DFT (r2SCAN) predicts that RuAl₃Si₂ (I4cm, #108) has a calculated band gap of 0.00 eV. hybrid DFT (HSE06) gives CdHfO₃ (R-3, #148) a calculated band gap of 4.59 eV. hybrid DFT (HSE06) gives sulvanite-type Cu3TaSe4 (P-43m) a calculated band gap of 2.47 eV. When it is measured, the band gap is 2.43 eV (powder, optical absorption). hybrid DFT (HSE06) predicts that PbSbO2I (I4mm) has a calculated band gap of 2.21 eV. In the lab, PbSbO2I (alloy, I4/mmm) shows a band gap of 2.48 eV (UV/Vis diffuse reflectance). hybrid DFT (HSE06) predicts that Ca₃Sb₂ (Pnma, #62) has a calculated band gap of 1.23 eV. DD-r²SCANH with spin-orbit coupling predicts that Sr₃Be₄N₄Te (I4/mcm, #140) has a calculated band gap of 2.48 eV. hybrid DFT (HSE06) gives SrPbSe₂ (R-3m, #166) a calculated band gap of 2.11 eV. DD-r²SCANH with spin-orbit coupling predicts that LiGaO₂ (I4₁/amd, #141) has a calculated band gap of 6.74 eV. Experimentally, LiGaO2 (Pna21) has a band gap of 5.6 eV (powder, optical band gap). hybrid DFT (HSE06) predicts that MgAlBO₄ (Pnma, #62) has a calculated band gap of 8.31 eV. hybrid DFT (HSE06) predicts that LaFeH₇ (R3m, #160) has a calculated band gap of 3.36 eV. an optimally tuned hybrid with spin-orbit coupling predicts that rhombohedral BiI₃ has a calculated band gap of 2.13 eV. Measurements on it find a band gap of 1.67 eV. DFT (r2SCAN) predicts that MgZrAs2H (P1) (no spin) has a calculated band gap of 0.00 eV.